Calculated properties

formula; symmetry; case; method; remark; result; experiment
GaAlN2; I-42d; -; r2SCAN+D4; -; "calculated largest energy gap near the Fermi level 3.493 eV; calculated energy of the lowest unoccupied state relative to the highest occupied state 3.493 eV"; -
Ge3Si3N8; R3, #146; neutral oxygen at an interstitial site (O(i)), 28-atom cell; rSCAN; -; "calculated largest energy gap near the Fermi level 2.934 eV; calculated energy of the lowest unoccupied state relative to the highest occupied state 2.934 eV"; -
Si3Ge2Sn; P3m1, #156; -; DFT-PBE; -; "calculated largest energy gap near the Fermi level 0.235 eV; calculated energy of the lowest unoccupied state relative to the highest occupied state 0.235 eV"; -
chalcopyrite lithium gallium ditelluride; -; -; DFT (LDA); -; "calculated largest energy gap near the Fermi level 1.594 eV; calculated energy of the lowest unoccupied state relative to the highest occupied state 1.594 eV"; band gap = 2.41 eV
Al2GaIn3P6; P-4m2, #115; neutral indium-on-aluminum antisite (In(Al)), 24-atom cell; DFT-PBE; -; "calculated largest energy gap near the Fermi level 1.207 eV; calculated energy of the lowest unoccupied state relative to the highest occupied state 1.207 eV"; -
4H-SiC; P63mc; Al substituting for Si (site 2 of 2), 1 in 16; MS2; -; "calculated largest energy gap near the Fermi level 2.324 eV; calculated energy of the lowest unoccupied state relative to the highest occupied state 0.000 eV"; undoped SiC (4H, P63mc): band gap = 3.26 eV (300 K)
HfSn2S5Se; P3m1; Cl substituting for Se, 1 in 4; r2SCAN+D3(BJ); doubtful; calculated largest energy gap near the Fermi level 1.117 eV; -
YLa5O9; R3, #146; -; DFT-PBEsol; -; "calculated largest energy gap near the Fermi level 3.850 eV; calculated energy of the lowest unoccupied state relative to the highest occupied state 3.850 eV"; -
corundum-type dirhodium trioxide; -; -; DFT-PBE; -; "calculated largest energy gap near the Fermi level 0.573 eV; calculated energy of the lowest unoccupied state relative to the highest occupied state 0.573 eV"; band gap = 1.4 eV (I)
Ge4SSe3; Pm; -; HSEsol; -; "calculated largest energy gap near the Fermi level 1.460 eV; calculated energy of the lowest unoccupied state relative to the highest occupied state 1.460 eV"; GeS0.25Se0.75 (alloy, Pnma): band gap = 1.27 eV (nanostructure, diffuse reflectance)
Cd6S5Se; P3m1; As substituting for Se, 1 in 4; DFT-r2SCAN; doubtful: the moment doesn't fit the electron count, so bands are partly filled on this k-mesh; "calculated largest energy gap near the Fermi level 0.667 eV; calculated energy of the lowest unoccupied state relative to the highest occupied state 0.000 eV"; -
MoW3S5Se3; Cm, #8; bismuth-on-selenium substitution (Bi(Se)) (site 1 of 3), 1 in 6; DFT-PBE; doubtful: the moment doesn't fit the electron count, so bands are partly filled on this k-mesh; "calculated largest energy gap near the Fermi level 0.636 eV; calculated energy of the lowest unoccupied state relative to the highest occupied state 0.000 eV"; -
Li5SbO5; C2/m, #12; -; r2SCANh; -; "calculated largest energy gap near the Fermi level 4.598 eV; calculated energy of the lowest unoccupied state relative to the highest occupied state 4.598 eV"; -
Cd4Se2STe; Pmm2, #25; phosphorus-on-selenium substitution (P(Se)), 12.5% P; PBE+D4; -; "calculated largest energy gap near the Fermi level 0.417 eV; calculated energy of the lowest unoccupied state relative to the highest occupied state 0.000 eV"; -
WS2 (tungsten(IV) sulfide); -; atomically thin sheet; optB86b-vdW; -; "calculated largest energy gap near the Fermi level 1.796 eV; calculated energy of the lowest unoccupied state relative to the highest occupied state 1.796 eV"; -
HfTi2ZrS8; P2/m; -; HSEsol; -; "calculated largest energy gap near the Fermi level 0.726 eV; calculated energy of the lowest unoccupied state relative to the highest occupied state 0.726 eV"; -
NaCrS2; R-3m; Cl substituting for S, under -3% of biaxial strain in the (0001) plane, 1 in 14; PBE+U; -; "calculated largest energy gap near the Fermi level 1.201 eV; calculated energy of the lowest unoccupied state relative to the highest occupied state 0.000 eV"; -
GaAl5As6; Cm; Si substituting for As (site 2 of 6), 1 in 18; DFT-HSE06; -; "calculated largest energy gap near the Fermi level 1.417 eV; calculated energy of the lowest unoccupied state relative to the highest occupied state 0.000 eV; largest atomic spin magnetic moment 0.080 Bohr magnetons"; -
SnCdPb4Te6; P-3m1, #164; indium-on-lead substitution (In(Pb)) (site 2 of 2), 1 in 12; PBE0; -; "calculated largest energy gap near the Fermi level 0.406 eV; calculated energy of the lowest unoccupied state relative to the highest occupied state 0.000 eV"; -
Sn2TiS3Se3; P3m1, #156; neutral sulfur-on-tin antisite (S(Sn)) (site 1 of 2), 36-atom cell; PBE+D3(BJ); -; "calculated largest energy gap near the Fermi level 0.240 eV; calculated energy of the lowest unoccupied state relative to the highest occupied state 0.240 eV"; -
SnScSbTe4; R3m, #160; -; rev-vdW-DF2; -; "calculated largest energy gap near the Fermi level 0.427 eV; calculated energy of the lowest unoccupied state relative to the highest occupied state 0.427 eV"; -
SnLiKN2; P-4m2, #115; gallium-on-tin substitution (Ga(Sn)), 1 in 6; HSEsol; -; "calculated largest energy gap near the Fermi level 1.067 eV; calculated energy of the lowest unoccupied state relative to the highest occupied state 0.000 eV; M_tot per cell 1 Bohr magnetons; largest atomic spin magnetic moment 0.163 Bohr magnetons"; -
MoW3Te8; Pmm2, #25; -; vdW-DF-C09; -; "calculated largest energy gap near the Fermi level 0.812 eV; calculated energy of the lowest unoccupied state relative to the highest occupied state 0.812 eV"; -
Ga2PAs; P3m1, #156; indium-on-gallium substitution (In(Ga)) (site 1 of 6), 1 in 18; HSE06@PBE; -; "calculated largest energy gap near the Fermi level 1.321 eV; calculated energy of the lowest unoccupied state relative to the highest occupied state 1.321 eV"; undoped Ga2PAs (alloy, F-43m): band gap = 2.0 eV (300 K)